DFT results

- trigonal InSnCrCl₆ [#143], sheared by +4.5% between the [11̄00] and [112̄0] axes: PBEsol+DMFT largest lasting moment of a d shell in the paramagnet 3.035 μB, largest instantaneous moment of a d shell 3.194 μB
- monoclinic HfTiFe₃Sb₂ [#8], R3m configuration: DFT-HSE06 lattice constant a 4.200 Å, lattice constant c 20.71 Å, density 10.04 g/cm³, mean distance to the nearest neighbour 2.559 Å
- hexagonal Na₃Ba₃As₂Bi [#189], under 4.5 GPa: DFT-r2SCAN electron effective mass 0.29 m_e
- Hg2GeTe4 [I-4], -3% biaxial strain in the (100) plane: DFT-r2SCAN volume 32.6 Å³/atom
- orthorhombic N₂O [#62], under 8 GPa: r2SCAN+D3(BJ) calculated smallest direct gap 5.910 eV
- tetragonal NbAsO₅ [#129]: sX-LDA calculated band gap 4.93 eV
- tetragonal Ba₂Pt₂Pd₂As₃ [#119], cell parameters taken from Ba₂Pt₂Pd₂P₃: DFT-r2SCAN (remark: doubtful) density of states within about 0.2 eV of the Fermi level 0.349 states/eV per atom
- orthorhombic InAlBi₂ [#38]: MACE-MPA-0 (machine-learned potential) formation energy 0.05 eV/atom
- orthorhombic KNaTa₂O₆ [#38], +1.5% (100) biaxial strain: SevenNet-0 (machine-learned potential) volume 13.2 Å³/atom
- Ru, +1.6% equibiaxial strain in (0001), other strain components zero: CHGNet 0.3.0 (machine-learned potential) (remark: without LO-TO splitting) highest zone-center phonon 127 cm-1
- D022 VAl₃ [#139], -1% (110) biaxial strain: DFT-r2SCAN calculated band gap 0.00 eV
- rhombohedral ZnBi₂PbO₆ [#146]: DFT-PBEsol formation energy -1.17 eV/atom
- orthorhombic CsHg₂AlTe₄ [#23]: DFT-PBEsol bulk modulus 14 GPa
- beta-As₂Te₃ [#166], +2.25% (0001) biaxial strain: HSE12 calculated band gap 0.36 eV [experimental value: unstrained As2Te3 (amorphous): optical gap = 0.82 eV (298 K, Tauc gap)]
- trigonal Sr₃Ag₂Zn₂Sb₄ [#164]: PET-OMAD-S (machine-learned potential) bulk modulus 46 GPa
- hexagonal TaW₃Se₈ [#187]: r2SCAN+D3(BJ) formation energy -0.68 eV/atom
- Ag2Cu7 [P-31m]: DFT-PBEsol density of states within about 0.2 eV of the Fermi level 0.286 states/eV per atom, shear modulus (Hill average) 48.22 GPa, Young's modulus (Hill average) 130.8 GPa, elastic constant C11 225.7 GPa, elastic constant C12 120.8 GPa, elastic constant C13 105.9 GPa
- C18H12N4 [P-1], +1.5% biaxial strain in the (001) plane: HSE06+D3 electron effective mass 1.70 m_e
- hexagonal LuAl₂ [#191]: DFT-PBEsol volume 19.1 Å³/atom
- rhombohedral NbBSe [#166]: HSEsol calculated band gap 0.00 eV
- monoclinic LaLuH₂O₂S₂ [#6]: MACE-MPA-0 (machine-learned potential) shear modulus (Hill average) 24.10 GPa, Young's modulus (Hill average) 64.21 GPa, Poisson's ratio (Hill average) 0.332, longitudinal speed of sound in a polycrystal 4.314 km/s, transverse speed of sound in a polycrystal 2.162 km/s, elastic Debye temperature 283.1 K
- cubic Tl₆AlGaPtO₈ [#216]: DFT-r2SCAN volume 16.0 Å³/atom
- LiCu3ZrTe4 [P-43m], +1.2% shear strain between [001] and [110]: AM05 energy relative to the unstrained cell 0.130 meV/atom, shear stress 0.123 GPa
- orthorhombic C₂N₂Se [#64], under 2 GPa: HSE06+D3(BJ) volume 17.8 Å³/atom [experimental value: C2N2Se (Pbca) at ambient pressure: volume = 20.38 Å³/atom (diffraction)]